r²SCAN+D4 gives CdHg<sub>2</sub>Zn<sub>2</sub>Se<sub>5</sub> (space group R3m) (+1.2% biaxial strain in the (0001) plane) a mean atomic volume of 27 Å³/atom. BLYP+D3(BJ) gives hexagonal mercuric oxide (+3% biaxial strain in the (11-20) plane) a mean atomic volume of 18 Å³/atom. As measured, unstrained HgO (Imm2) has a volume of 16.13 Å³/atom (diffraction). DFT-HSE06 predicts that TiWNbC3 (space group P3m1) has a mean atomic volume of 10 Å³/atom. PET-OMat-S (machine-learned potential) gives NaLiAu<sub>2</sub>Pb<sub>2</sub>Te<sub>4</sub> (space group P2) (-2% uniaxial strain along [100]) a mean atomic volume of 32 Å³/atom. DFT-PBEsol predicts that SrPdSb (space group Cmcm) has a mean atomic volume of 27 Å³/atom. DFT-PBEsol predicts that D022 VPd<sub>3</sub> (-2% biaxial strain in the (001) plane) has a mean atomic volume of 14 Å³/atom. When unstrained VPd3 (I4/mmm) is measured, the volume is 14.34 Å³/atom (diffraction). vdW-DF-cx gives Rb2BiSbO4 (space group C2) (remark: doubtful: it relaxed to a cell whose proportions differ from the given one's by over 8%) a mean atomic volume of 20 Å³/atom. r²SCAN+D3(BJ) gives Mg<sub>2</sub>Zn<sub>2</sub>S<sub>3</sub>Te (space group Amm2) a mean atomic volume of 23 Å³/atom.